DFT results

formula  symmetry  theory  result  expt.
Pt2As3P  R-3  DFT (r2SCAN)  net spin moment 0.00 Bohr magnetons per atom  -
Sc2Mg9O9N2  I4/mmm  GW (G0W0@r2SCAN)  theoretical bandgap 2.59 eV  -
NaNH3I  Cc  DD-RSH-CAM with spin-orbit coupling  theoretical bandgap 6.54 eV  -
CuSe2  Pnnm  r2SCAN+rVV10  cell volume per atom 19.2 Å³ per atom  volume 19.43 Å³/atom (diffraction)